First-principles data

Task: estimate the r²SCAN result for U4Hf5P10 [No. 12].
Answer: E_f -1.33 eV per atom

Task: estimate the r²SCAN result for ZnSc4Ga2GeS12 [No. 4].
Answer: bulk modulus B 36 GPa

Task: estimate the r²SCAN result for Ni2RhO4 [Imma].
Answer: modulus of elasticity in shear 52 GPa and Young's modulus (Y) 143 GPa

Q: What does r²SCAN give for SrHf2ZrN4(01-15) surface [No. 166]?
A: The surface energy σ is 1.48 J m-2.

Task: estimate the r²SCAN result for NiTaWO6 [No. 102].
Answer: modulus of elasticity in shear 100 GPa and Young's modulus (Y) 259 GPa

Q: What does HSE06 give for Al8V7O24(PO4) [No. 1] (remark: the magnetic order is undecided)?
A: The maximum local magnetic moment is 1.40 Bohr magnetons, the magnetization is 0.18 T and the energy by which FM order is favored over the best competing order is 0.0 meV per magnetic atom.

Task: estimate the HSE06 result for VBO4 [I-4].
Answer: calculated VBM–CBM gap 4.50 eV

Q: What does r²SCAN give for LaMg2Ni9 [No. 166]?
A: The E_f is -0.19 eV per atom.

Task: estimate the r²SCAN result for Nb6Ni16Ge3As4 [No. 166].
Answer: atomic volume 12.6 Å³ per atom

Task: estimate the r²SCAN result for NaCaMgZrCo3Si3 [No. 129].
Answer: bulk modulus B 45 GPa

Task: estimate the r²SCAN result for AlTcN2 [No. 115].
Answer: maximum local magnetic moment 0.81 Bohr magnetons, magnetization 0.00 T, absolute spin polarisation at the Fermi level 0.00 % and energy by which FM order is favored over the best competing order -78 meV per magnetic atom

Task: estimate the r²SCAN+rVV10 result for Na2HfGeO5 [No. 14].
Answer: atomic volume 12.9 Å³ per atom

Task: estimate the r²SCAN result for half-Heusler MnNiSb(1 1 1) surface.
Answer: surface energy σ 1.38 J m-2

Q: What does r²SCAN+rVV10 give for In2AsTe [No. 164]?
A: The atomic volume is 32.2 Å³ per atom.

Task: estimate the GW (G0W0@r²SCAN) result for Li15Mg3N7 [No. 156] (start: r²SCAN).
Answer: calculated VBM–CBM gap 3.18 eV

Task: estimate the r²SCAN result for Y2AlCr2F15 [No. 148] (remark: the magnetic order is undecided).
Answer: magnetization M 0.00 μ_B/atom

Task: estimate the r²SCAN+U+rVV10 result for Ni4MnRe4As2TeO28 [No. 149].
Answer: calculated density 5.98 g cm⁻³ and energy relative to competing phases 23 meV atom⁻¹

Q: What does HSE06 give for BaYAgS3 [Cmcm]?
A: The calculated minimum vertical gap between the valence and conduction bands is 2.81 eV.

Task: estimate the r²SCAN+rVV10 result for Si4O7Te [Cm].
Answer: magnetization M 0.00 μ_B/atom

Task: estimate the r²SCAN result for Ir8Ge7B [Pm] (remark: the magnetic order is undecided).
Answer: maximum local magnetic moment 0.17 Bohr magnetons, magnetization 0.00 T, absolute spin polarisation at the Fermi level 0.00 % and energy by which FM order is favored over the best competing order -2 meV per magnetic atom

Task: estimate the HSE06 result for Al2Te3 [No. 122].
Answer: calculated VBM–CBM gap 3.10 eV
Measurements on Al2Te3 (phase not stated) find a band gap of 2.5 eV.

Q: What does HSE06 give for β-Sb2O3?
A: The calculated VBM–CBM gap is 2.91 eV.
As measured, it has a band gap of 3.32 eV (powder, UV-Vis diffuse reflectance).

Task: estimate the r²SCAN result for Cu2O [No. 139].
Answer: calculated minimum vertical gap between the valence and conduction bands 0.33 eV
Experimentally, Cu2O (Pn-3m) has a band gap of 2.17 eV (0 K, direct).

Q: What does r²SCAN give for YGa8Al7As16(2 1 1) surface [No. 121] (remark: may be polar)?
A: The surface energy σ is 0.98 J m-2.

Task: estimate the r²SCAN+U result for tetragonal NiCr2O4.
Answer: bulk modulus B 195 GPa
In the lab, it shows a bulk modulus of 183 GPa (powder, 300 K, synchrotron XRD in helium-loaded diamond-anvil cell).

Q: What does r²SCAN give for CuTiRuO6 [No. 7] (remark: the magnetic order is undecided)?
A: The maximum local magnetic moment is 1.17 Bohr magnetons and the magnetization is 0.13 T.

Q: What does r²SCAN give for Ta5Al2C4N4 [No. 164]?
A: The atomic volume is 10.9 Å³ per atom.

Task: estimate the LDA result for Ag2Ta6N5(0001) surface [No. 164].
Answer: surface energy σ 1.33 J m-2

Task: estimate the an estimate of Ce³⁺'s light (r²SCAN+U ΔSCF and a learned potential's force constants, scaled to measurement) result for NaLa(CN2)2 [No. 97].
Answer: predicted energy of the 5d–4f luminescence of Ce³⁺ 2.98 eV

Q: What does HSE06+D3 give for PbTe [Cmcm]?
A: The calculated VBM–CBM gap is 0.85 eV.
In the lab, PbTe (Fm-3m) shows a band gap of 0.3 eV (approximate).

Q: What does HSE06 give for InGaS2 [R3m]?
A: The magnetization M is 0.00 μ_B/atom.

Q: What does r²SCAN+rVV10 give for Cs3MgI5(2 1 1) surface [No. 140]?
A: The surface energy σ is 0.21 J m-2.